Calculated properties

* Sc2GaAl5 (space group P4/mmm): DFT-PBEsol resistivity of a square wire of width 8 nm at room temperature 27.1 micro-ohm cm
* As2Te2Se (space group P21/c): r²SCAN+rVV10 crystallographic density Dx 5.41 g cm⁻³, cohesive energy 2.79 eV per atom
* Ag4Pd4Au2Po4Te7 (space group C2/m): r²SCAN+rVV10 crystallographic density Dx 9.71 g cm⁻³, formation energy ΔEcp relative to the most competing phases 97 meV atom⁻¹, cohesive energy 3.23 eV per atom, density of states at the Fermi energy 0.55 per eV per atom
* β-MnS (space group F-43m): DFT (r2SCAN) site magnetic moment (max.) 4.12 μ_B, μ_0M_s 0.00 T, FM stabilisation energy against the most favourable competing order -195 meV per magnetic atom; vs measured: ordered moment = 5 μB (β, zinc blende, for Mn)
* TiNbVO6 (space group C2/m): r²SCAN, with HSE06's ε∞ top of the phonon spectrum at Γ with the LO–TO correction applied 946 1/cm, highest principal index of refraction 2.25
* LiSi2BP4 (space group I-4): hybrid DFT (HSE06) computed min. direct gap 1.35 eV, crystallographic density Dx 2.51 g cm⁻³, formation energy ΔEcp relative to the most competing phases 137 meV atom⁻¹
* Re2B (space group P63/mmc): r²SCAN+rVV10 ΔHf -0.23 eV per atom
* Cs6Ba2Pd (space group P-3m1): r²SCAN+rVV10 bulk modulus 4 GPa
* Sr2YSb3Te8 (space group C2/m): r²SCAN+rVV10 ΔHf -0.85 eV per atom
* KCu4Se3 (space group P4/mmm): DFT (r2SCAN) G 16 GPa, Young's modulus E 44 GPa; vs measured: shear modulus = 13 GPa (polycrystal, from ultrasonic sound velocities)
* ScGaNb2O8 (space group Cm): DFT (r2SCAN) bulk modulus 175 GPa
* ZrF4·3H2O (space group P-1): r²SCAN+rVV10 volume 8.9 Å³ per atom; vs measured: volume = 9.37 Å³/atom (diffraction)
* Sc3ZrC3O (space group Pm-3m), spin-orbit: if heavy: DFT (r2SCAN) electron-phonon-coupling-weighted log-average phonon energy 45.3 meV, clean-limit λL (r2SCAN, SOC-corrected where applicable) 53 nm, clean-limit coherence length (r2SCAN, with any SOC correction) 273 nm, superconducting gap variation across the Fermi surface (r2SCAN, SOC-corrected where applicable) 70 %, r2SCAN λ⟨ω²⟩ with spin-orbit correction where applied 1140 meV²
* Lu2W3O12 (space group C2/c): r²SCANh (remark: without LO-TO splitting) highest-frequency Γ mode without LO–TO splitting 971 1/cm
* ZnInNS (space group R3m): HSE06 with spin-orbit coupling where it matters, over all directions effective mass of electrons 0.12 mₑ
* CsZr2Ti3NbO13 (space group P-1), gap: HSE06, wavelength: 589, thickness: 500: r²SCAN with independent particles and HSE06's gap, at long wavelengths n(0) (IPA) 1.86, zero-frequency birefringence at the independent-particle level 0.174
* full-Heusler ScCo2Sn: DFT (r2SCAN) site magnetic moment (max.) 1.31 μ_B, μ_0M_s 0.00 T, Fermi-level spin polarization magnitude 0.00 %, FM stabilisation energy against the most favourable competing order -57 meV per magnetic atom; vs measured: ordered moment = 0.55 μB (for Co, magnetization at 5 K), saturation moment per atom = 0.255 μB (at 4.2 or 5 K)
* Sn6SiO8 (space group F-43m): Meep, on r²SCAN with the gap of HSE06 248 nm extinction ratio as a wire-grid polarizer 38.4 dB, wire-grid polarizer transmittance at 248 nm 44 %
* Ca2AuP (space group P21/m), temperature: 600, bands: hse06, carriers: electrons, doping: 19: perturbation theory (r²SCAN) high-frequency dielectric constant ε∞ used in the AMSET calculation 12.4
* Y2GeO5 (space group C2/m): DFT (r2SCAN) crystallographic density Dx 5.31 g cm⁻³, cohesive energy 6.42 eV per atom; vs measured: Y2GeO5 (phase not stated): density = 4.83 g/cm³
* Cu3Ge2Sb (space group P63/mmc): DFT (r2SCAN) bulk modulus 100 GPa
* CaMn2Al2 (space group I4/mmm): revTPSS volume 18.5 Å³ per atom
* Ge3P5 (space group C2/m), temperature: 300: hybrid DFT (HSE06) κL along the highest-κL direction (BTE, HSE06, 300 K) 48.40 W m⁻¹ K⁻¹, directionally averaged lattice thermal conductivity κL of the isotopically pure crystal at room temperature from the HSE06 phonon BTE 23.88 W m⁻¹ K⁻¹, fraction of the scattering of heat-carrying phonons arising from four-phonon (4ph) processes in an HSE06 Boltzmann transport calculation at room temperature 13.0 %, phonon mean-free-path at a normalised accumulated thermal conductivity of 0.5 at room temperature (Peierls–Boltzmann equation, HSE06) 124.2 nm, lattice thermal conductivity κa at room temperature (Boltzmann transport, HSE06 hybrid functional) 8.85 W m⁻¹ K⁻¹, κph,b (300 K, HSE06 BTE) 48.40 W m⁻¹ K⁻¹
* La7Mo7O30 (space group P-1): r²SCAN+U crystallographic density Dx 6.10 g cm⁻³, formation energy ΔEcp relative to the most competing phases 2 meV atom⁻¹